PBEsol gives diiron boride (Fe2B) (#140) a density of states N(E) averaged over approximately E_F ± 0.2 eV of 0.840 states/eV per atom, a spin polarization near the Fermi level of -9.61 % and a maximum site-projected spin moment of 1.689 μB. Experiment gives it an ordered moment of 1.9 μB (tetragonal CuAl2-type, for Fe).

PBEsol predicts that the P_As^{0} defect (site 1 of 2) in Y8As4PSe3 (#166) (simulation box of 32 atoms) has a density of states N(E) averaged over approximately E_F ± 0.4 eV of 0.285 states/eV per atom.